Calculated properties

formula; symmetry; system; measured; theory; remark; result
LaZrCo2Si2; P-3m1; -; -; PBEsol; -; formation energy -0.7 eV per atom
chalcopyrite ZnSiP2; I-42d; -; electron mass 0.11 m_e (300 K, Hall effect); HSE06; -; me* 0.33 m_e
orthorhombic MnFeCo2Si2; Pmc21, no. 26; (1,1) superlattice; -; PBEsol+DMFT; -; "maximum long-time d-shell magnetic moment in the paramagnetic phase 2.697 Bohr magnetons; largest equal-time local magnetic moment of any d shell 3.045 Bohr magnetons"
hexagonal Ti2GaO; P63/mmc, no. 194; -; -; HSE06; -; density of states N(E) averaged over approximately EF ± 0.4 eV 0.498 states/eV per atom
V4MnCrAl2; P-4m2; 1 + 1 superlattice; -; r²SCAN; -; density of states N(E) averaged over approximately EF ± 0.4 eV 1.073 states/eV per atom
hexagonal ordered Ba0.5Ca0.5Si2; P6/mmm, no. 191; (1,1) superlattice; -; vdW-DF; -; volume per atom 24 Å^3/atom
Ag4Si2TeSSe4; Pmc21; 2 + 2 superlattice; -; PBEsol; -; volume per atom 24 Å^3/atom
hexagonal HfZrCu2Ga2; P-6m2, no. 187; (2,2) superlattice; -; PBEsol; -; Debye temperature from elastic constants 373.9 K
cubic perovskite potassium niobium oxide; -; -; KNbO3 (orthorhombic perovskite, Amm2): formation enthalpy -1336 kJ/mol, or -2.769 eV/atom (powder, 298 K, oxide melt solution calorimetry with thermochemical cycle); BEEF-vdW; doubtful: it includes the strain energy of another functional's geometry; formation energy -2.6 eV per atom
monoclinic CoPdSi2; P21, no. 4; -; -; PET-OMat-S (machine-learned potential); -; "GH 53.27 GPa; Young's modulus (Voigt–Reuss–Hill average) 145.7 GPa; maximum zone-centre phonon frequency ω_max of the modelled cell 353.6 cm-1; polycrystalline Poisson's ratio ν (Hill average) 0.367; longitudinal wave speed cL in a polycrystal 5.891 km s⁻¹; transverse wave speed cT in a polycrystalline solid 2.700 km s⁻¹"
Mo2B3; Cmcm; -; -; MACE-MPA-0 (machine-learned potential); -; volume per atom 9 Å^3/atom
rhombohedral CdHgSeS; R3m, no. 160; (1,1) superlattice; -; vdW-DF-cx; -; density of states N(E) averaged over approximately EF ± 0.4 eV 0.410 states/eV per atom